Calculated properties

We ran SevenNet-0 (machine-learned potential) on ZnMg2O3 (space group #71) and found that its enthalpy of formation is -2.27 eV atom⁻¹.
We ran DFT (PBE) on gamma-CuTi (remark: doubtful: it includes the strain energy of another functional's geometry) and found that its enthalpy of formation is -0.13 eV atom⁻¹. Measurements on it find a formation enthalpy of -22.2 kJ/mol (powder, calorimetry).
When NbTiSr2O6 (space group #87) is calculated with DFT (PBE), the enthalpy of formation is -3.02 eV atom⁻¹.
When a two-dimensional crystal of Sn2Ge2TeSe7 is calculated with r2SCAN+D3(BJ) (remark: doubtful: it includes the strain energy of another functional's geometry), the enthalpy of formation is -0.17 eV atom⁻¹.
We ran MACE-MPA-0 (machine-learned potential) on ordered Ta0.75Nb0.25N (space group #6) and found that its enthalpy of formation is -0.87 eV atom⁻¹.
We ran SevenNet-0 (machine-learned potential) on SnBaS2 (space group #14) and found that its enthalpy of formation is -1.32 eV atom⁻¹.
We ran optB88-vdW on YInSc4Al4N10 (space group P-1) (remark: doubtful: it includes the strain energy of another functional's geometry) and found that its enthalpy of formation is -1.57 eV atom⁻¹.
We ran SevenNet-0 (machine-learned potential) on ordered PdSi0.5Ge0.5 (space group #26) and found that its enthalpy of formation is -0.51 eV atom⁻¹.
When gamma-gallium monoselenide is calculated with r2SCAN+D3(BJ), the enthalpy of formation is -0.68 eV atom⁻¹. Experiment gives GaSe (P-6m2) a formation enthalpy of -159 kJ/mol (298 K).
We ran PBE+D3 on Sb2Se3 (space group Pnma) (remark: doubtful: it includes the strain energy of another functional's geometry) and found that its enthalpy of formation is -0.25 eV atom⁻¹. Measurements on it find a formation enthalpy of -127.6 kJ/mol (orthorhombic, 298 K).
We ran DFT (PBE) on Ti3Sr2BaO9 (space group #164) and found that its enthalpy of formation is -3.12 eV atom⁻¹.
We ran PBE+D3(BJ) on a two-dimensional crystal of ZrHf3S4Se4 (space group #156) (layer count 1) and found that its enthalpy of formation is -1.41 eV atom⁻¹.
When a two-dimensional crystal of MoSSe (space group #164) (layer count 1) is calculated with PET-OMat-S (machine-learned potential) (remark: doubtful: it includes the strain energy of another functional's geometry), the enthalpy of formation is -0.78 eV atom⁻¹.
We ran DFT (LDA) on TiGeO4 (space group #109) and found that its enthalpy of formation is -2.67 eV atom⁻¹.
When ordered Ga0.5Al0.5Sb (space group #8) is calculated with WC (remark: doubtful: it includes the strain energy of another functional's geometry), the enthalpy of formation is 0.03 eV atom⁻¹.
When a two-dimensional crystal of SnZrSe4 (space group #10) (layer count 1) is calculated with PET-OMat-S (machine-learned potential) (remark: doubtful: it includes the strain energy of another functional's geometry), the enthalpy of formation is -0.79 eV atom⁻¹.
We ran PET-MAD-S 1.6 (machine-learned potential) on Ti2HfN3 (space group #139) and found that its enthalpy of formation is -1.96 eV atom⁻¹.
We ran DFT (r2SCAN) on tetragonal lithium indate (remark: doubtful: it includes the strain energy of another functional's geometry) and found that its enthalpy of formation is -1.98 eV atom⁻¹.
We ran DFT (PBE) on PtF4 (platinum(IV) fluoride) (space group #43) and found that its enthalpy of formation is -1.25 eV atom⁻¹. Experimentally, PtF4 (Fdd2) has a formation enthalpy of -681.2 kJ/mol (at 298 K, by solution calorimetry).
When trogtalite (cobalt diselenide) is calculated with DFT (PBEsol) (remark: doubtful: it includes the strain energy of another functional's geometry), the enthalpy of formation is -0.26 eV atom⁻¹. Measurements on CoSe2 (Pa-3) find a formation enthalpy of -92.5 kJ/mol (298.15 K, from cell measurements at 343 to 431 K, electrochemical cell).
When MnNiAl2 (space group P4/mmm) is calculated with DFT (PBE), the enthalpy of formation is -0.47 eV atom⁻¹.
We ran DFT (PBEsol) on rock-salt rubidium hydride (space group #225) and found that its enthalpy of formation is -0.20 eV atom⁻¹. When RbH (Fm-3m) is measured, the formation enthalpy is -52.3 kJ/mol, or -0.271 eV/atom (single crystal, 298 K).
We ran DFT (PBEsol) on B4 magnesium monoxide and found that its enthalpy of formation is -2.71 eV atom⁻¹. As measured, MgO (periclase) has a formation enthalpy of -143.81 kcal/mol (single crystal, 298.15 K, macrocrystal).
We ran TPSS on Cu3Co (space group #221) (remark: doubtful: it includes the strain energy of another functional's geometry) and found that its enthalpy of formation is 0.18 eV atom⁻¹.